ScBO (No. 164) | r2SCAN+rVV10 | volume 11.9 Å³/atom
NaAlSiTeSe₃ (No. 1) | r2SCAN+rVV10 | volume 27.9 Å³/atom
thallium gallium telluride (No. 140) | r2SCAN+rVV10 | volume 30.8 Å³/atom [expt.: volume = 30.48 Å³/atom (diffraction)]
W₃Ir₂₉ (No. 221), nonmagnetic calculation | r2SCAN | volume 14.3 Å³/atom
CdZn₂Sn₃N₆ (No. 7) | r2SCAN+rVV10 | volume 14.0 Å³/atom
AlTaO₃ (No. 8) | r2SCANh | volume 10.4 Å³/atom
Li₅GaAs₂S (No. 119) | r2SCAN+rVV10 | volume 16.8 Å³/atom
TlYS₂ (No. 166) | r2SCAN+rVV10 | volume 25.8 Å³/atom
TlCa₂Mo₂ReO₁₂ (No. 13) | r2SCAN | volume 14.5 Å³/atom
LaScSb (No. 139) | r2SCAN | volume 29.0 Å³/atom
Cu2CdSi3Se8 (I-4) | r2SCAN | volume 23.9 Å³/atom
CsMgBeAl₇V₂O₁₈ (No. 160) | r2SCAN | volume 11.6 Å³/atom
CsGaH₃ (No. 164) | r2SCAN | volume 21.7 Å³/atom
Hf₃Ni₄Si₄ (No. 71) | r2SCAN | volume 13.8 Å³/atom
Ir₅Si₄ (No. 10) | r2SCAN | volume 15.0 Å³/atom
YMnGe (No. 62) | r2SCAN | volume 20.0 Å³/atom [expt.: volume = 19.69 Å³/atom (diffraction)]